tetragonal Cu3Co2Ni3 [P-4m2, tetragonal] by PET-OMat-S (machine-learned potential) => volume 11 Å³ per atom
tetragonal Cs2HBr [P4/mmm, tetragonal] by DFT (PBE) => volume 36 Å³ per atom
orthorhombic ordered Ta0.5Nb0.5VO5 [Amm2, orthorhombic] by TPSS (remark: doubtful) => conduction-band effective mass 1.16 m_0
blue gold (AuIn2) by CHGNet 0.3.0 (machine-learned potential) => bulk elastic modulus 41 GPa
cubic TbYNi4 [F-43m, cubic], +2% (001) biaxial strain by DFT (PBEsol) => volume 15 Å³ per atom
tetragonal MoSiC2 [P-4m2, tetragonal] by DFT (PBE) => bulk elastic modulus 204 GPa
Cu by DFT (PBEsol) => mean density of states in a window of roughly ±0.2 eV centred on E_F 0.310 states/eV per atom, average Fermi velocity 10.70 10⁵ m/s
orthorhombic ordered Na2AgSb0.5As0.5 [Amm2, orthorhombic] by DFT (PBE) => volume 25 Å³ per atom
SnGe6C [P3m1] by r2SCAN meta-GGA => unit-cell parameter a 3.896 Å, c 12.85 Å, density ρ 5.569 g/cm³, mean nearest-neighbor separation 2.301 Å, shortest Ge–neighbor distance in the first coordination shell 1.999 Å, longest Ge bond length in the first coordination shell 2.666 Å
cubic HfSe2 [Pa-3, cubic] by DFT-LDA => bulk elastic modulus 104 GPa
orthorhombic CoAgSn2 [Pmn21, orthorhombic] by PET-OMat-S (machine-learned potential) => bulk elastic modulus 64 GPa
MnFe3 [Pmm2] by DFT (PBEsol) => S-wave velocity of the polycrystalline material 4.650 km/s, elastic-constant Debye temperature T_D 714.8 K
cubic LiAg2Sb [Fm-3m, cubic] by WC => min. optical phonon freq. at Γ (imag. as negative) 81.10 cm⁻¹
cubic TiO2 [Fd-3m, cubic], +2.4% (001) biaxial strain by Buckingham (force field) => volume 26 Å³ per atom; vs experiment: unstrained TiO2 (P42/mnm): volume = 10.41 Å³/atom (diffraction)
Si-III, pressurized to 3 GPa by DFT (PBE) => volume 18 Å³ per atom; vs experiment: Si (Ia-3) at ambient pressure: volume = 18.26 Å³/atom (diffraction)
h-BN [P63/mmc, hexagonal], +0.75% (0001) biaxial strain by DFT-LDA => E_strain 3.313 meV atom⁻¹, ⟨σ_∥⟩ (tension positive) 8.208 GPa
rhombohedral CaIn2ZrO6 [R32, rhombohedral] by DFT (PBE) => volume 13 Å³ per atom
trigonal YScGaN3 [P3m1, trigonal] by PET-OMAD-S (machine-learned potential) => bulk elastic modulus 187 GPa
orthorhombic ordered MoS1.5Se0.5 [Pmm2, orthorhombic] by PET-MAD-S 1.6+D3(BJ) (machine-learned potential) => volume 18 Å³ per atom
rhombohedral Ta2MoCo9 [R-3m, rhombohedral], ε_[0001] = -0.8%, uniaxial by DFT (PBEsol) => unit-cell parameter a 5.073 Å, c 18.27 Å, density ρ 12.09 g/cm³, mean nearest-neighbor separation 2.448 Å, shortest Mo–neighbor distance in the first coordination shell 2.518 Å, longest Mo bond length in the first coordination shell 2.537 Å
ZnCdSSe [R3m] by DFT (PBEsol) => formation energy per atom -0.6 eV/atom
orthorhombic ordered Sn0.5Ge0.25Si0.25O2 [Pmmm, orthorhombic], ε_[100] = -0.8%, uniaxial by rigid-ion Morse (force field) => volume 10 Å³ per atom
trigonal ordered Ge0.5Si2Sn0.5C2 [P3m1, trigonal], +2% (10-10) biaxial strain by DFT (PBEsol) (remark: doubtful) => E_strain 10.12 meV atom⁻¹
cubic Ag2CuSn [Fm-3m, cubic] by DFT (PBE) => min. optical phonon freq. at Γ (imag. as negative) 79.31 cm⁻¹
monoclinic ordered HgS0.25Se0.75 [Cm, monoclinic] by DFT-LDA (remark: doubtful) => arithmetic mean of the Voigt and Reuss shear moduli 14.46 GPa, isotropic Young's modulus in the Voigt–Reuss–Hill (VRH) scheme 40.07 GPa, polycrystalline Poisson's ratio ν (Hill average) 0.385, longitudinal acoustic velocity (polycrystalline average) 3.083 km/s, S-wave velocity of the polycrystalline material 1.332 km/s, elastic-constant Debye temperature T_D 148.8 K
tetragonal ordered Hf0.25Zr0.5Ti0.25O2 [I-42m, tetragonal], ε_[001] = +0.8%, uniaxial by DFT (PBE) (remark: doubtful) => conduction-band effective mass 3.00 m_0
orthorhombic Pb2TiSnO6 [Pmm2, orthorhombic] by DFT (PBE) => longest Pb bond length in the first coordination shell 2.891 Å
SnPtS4 [P-3m1] by GLLB-SC => hole effective mass m_h* harmonically averaged over directions 1.448 m_0
NaBiS2 [R-3m] by SevenNet-l3i5 (machine-learned potential) (remark: without LO-TO splitting) => ω_max(Γ) 234 cm⁻¹
tetragonal RbEu2Ta3O10 [P4/mmm, tetragonal] by PBE+U => largest local spin magnetic moment μ_spin 6.720 μ_B
trigonal GeBi3SbTe7 [P3m1, trigonal] by rVV10 => bulk elastic modulus 36 GPa
tetragonal PbO [P4/nmm, tetragonal] by rVV10 => density ρ 8.916 g/cm³, mean nearest-neighbor separation 2.364 Å, unit-cell parameter a 4.081 Å, c 4.992 Å, ⟨d⟩ from the Pb site to its 4 NNs 2.364 Å; vs experiment: density = 9.334 g/cm³ (litharge, tetragonal, X-ray), a = 3.972, c = 5.018 Å